DFT results

r2SCAN gives Sr2YO3 (space group Immm) a formation energy from the elements of -2.96 eV atom⁻¹.
r2SCAN predicts that the (001) PbPt₅Si surface (space group P4/mmm, no. 123) has a specific surface energy of 1.31 J/m².
r2SCAN gives the (10-13) surface of SrGaSn (space group P63/mmc) a specific surface energy of 0.66 J/m².
r2SCAN+rVV10 predicts that F₂N₅PS₃ (space group R3m, no. 160) has a rigidity modulus of 8 GPa and a Young's modulus (Y) of 20 GPa.
HSE06 gives K₃S₃SbSe (space group R3c, no. 161) a calculated lowest direct bandgap of 3.18 eV and a calculated band gap with SOC of 3.13 eV.
DD-r2SCANH with spin-orbit coupling gives Ag₂GeHgS₄ (space group Pc, no. 7) a calculated E_gap of 1.67 eV.
r2SCAN+U gives Mo₂O₆Ta (space group P4₂nm, no. 102) a free energy of adsorption ΔG_ads of OH of -0.27 eV, an overpotential for the oxygen evolution reaction (OER) of 0.86 V, a free energy change from *OH to *O of 1.17 eV and an absolute deviation of the OH* → O* reaction free energy from 1.6 eV of 0.43 eV.
r2SCAN gives the (110) Ru₃Si₂W surface (space group P4/mmm, no. 123) an electron work function of 4.81 eV.
r2SCAN predicts that IrMnNdSi₂ (space group I4̄m2, no. 119) has a rigidity modulus of 91 GPa and a Young's modulus (Y) of 224 GPa.
r2SCAN gives the (100) BaCu₄S₄ surface (space group I4/m, no. 87) an electron work function of 3.84 eV.
r2SCAN+rVV10 gives Cl₆LiRb₂Sc (space group Fm3̄m, no. 225) a formation energy from the elements of -2.43 eV atom⁻¹.
r2SCAN gives CaNi₃P₂ (space group C2/m, no. 12) a formation energy from the elements of -0.82 eV atom⁻¹.
r2SCAN+rVV10 gives orthorhombic Cu₃Ge an area-averaged γ of the equilibrium crystal shape (ECS) of 1.415 J/m², a flatness of the crystal's equilibrium form of 1.01, a Wulff shape elongation of 1.06, a particle sphericity from the Wulff construction of 0.94 and an E_f of a 5 nm nanoparticle of 0.138 eV atom⁻¹.
a fit to the RPA's screening (on r2SCAN's bands) gives Ga₂S₄Sr (space group Cccm, no. 66) a screening wave vector of 1.25 Å⁻¹.
r2SCAN+rVV10 predicts that Ba2In (space group Pnma) has a crystal density of 5.01 g/cc, an E_compound − E_competing phases of 11 meV atom⁻¹, a cohesive energy Ec of 2.80 eV atom⁻¹ and a N(EF) of 1.35 per eV per atom.
r2SCAN predicts that the (023) surface of MgZr2O5 (space group Cmcm) has a specific surface energy of 1.07 J/m².
HSE06 predicts that CuRbTe₃ (space group P1̄, no. 2) has a calculated lowest direct bandgap of 0.74 eV and a calculated band gap with SOC of 0.55 eV.
r2SCAN predicts that FeGa₃Mn₂ (space group Cmce, no. 64) has an incompressibility of 113 GPa.
r2SCAN+rVV10 gives AlBiSe₃ (space group Cmc2₁, no. 36) a volume per atom of 28.3 Å^3/atom.
r2SCAN predicts that double perovskite Ba₂CaO₆Te has a crystal density of 6.03 g/cc, an E_compound − E_competing phases of -94 meV atom⁻¹ and a cohesive energy Ec of 5.18 eV atom⁻¹. As measured, Ba2CaO6Te (Fm-3m) has a density of 6.04 g/cm³ (perovskite-type, X-ray density).
r2SCAN gives C₃In₂Zr₅ (space group R3̄m, no. 166) a volume per atom of 17.3 Å^3/atom.
r2SCAN predicts that Zr2SnC MAX phase (space group P63/mmc) has a net magnetization of 0.00 μB per atom.
optB86b-vdW predicts that Sn₃Te₄ (space group R3̄m, no. 166) has a volume per atom of 32.0 Å^3/atom.
r2SCAN+U predicts that Mn₅O₈ (space group C2/m, no. 12) has a volume per atom of 10.5 Å^3/atom. When it is measured, the volume is 10.42 Å³/atom (diffraction).